Computed values

moissanite-6H (SiC), (0001)-plane biaxial strain: +1% | GGA-PBE | wavenumber of the lowest-lying optical phonon at the Brillouin zone centre (negative if imaginary): 140.9 1/cm | mean clamped-ion dielectric constant: 7.162 | direction-averaged n(0): 2.676 | extraordinary minus ordinary refractive index: 0.026 [observed: unstrained SiC (6-layer polytype, P63mc): size of the birefringence 0.043 (at 589 nm, Thibault's sodium-light value); unstrained SiC (6H, P63mc): electronic permittivity 6.7 (300 K), refractive index 2.6 (visible range)]
Mg2CdZnO4 (space group P4/mmm, #123), (110)-plane biaxial strain: -1% | MACE-MPA-0 (machine-learned potential) | wavenumber of the lowest-lying optical phonon at the Brillouin zone centre (negative if imaginary): 106.4 1/cm
WV2 (space group Fd-3m, #227) | GGA-PBE | wavenumber of the lowest-lying optical phonon at the Brillouin zone centre (negative if imaginary): 144.7 1/cm
PtAgCu2 (space group R-3m, #166) | PET-OMat-S (machine-learned potential) | wavenumber of the lowest-lying optical phonon at the Brillouin zone centre (negative if imaginary): 53.64 1/cm
LaAuAl3 (space group I4mm, #107) | MACE-MPA-0 (machine-learned potential) | wavenumber of the lowest-lying optical phonon at the Brillouin zone centre (negative if imaginary): 70.36 1/cm
PbTiSb2 (space group R3m) | vdW-DF-cx | wavenumber of the lowest-lying optical phonon at the Brillouin zone centre (negative if imaginary): 18.96 1/cm
Cu5ZnP2BiAs (space group Amm2, #38) | PET-MAD-S 1.6 (machine-learned potential) | wavenumber of the lowest-lying optical phonon at the Brillouin zone centre (negative if imaginary): -82.27 1/cm
Bi2S2Se (space group P-3m1) | PBE+D3(BJ) | wavenumber of the lowest-lying optical phonon at the Brillouin zone centre (negative if imaginary): -63.16 1/cm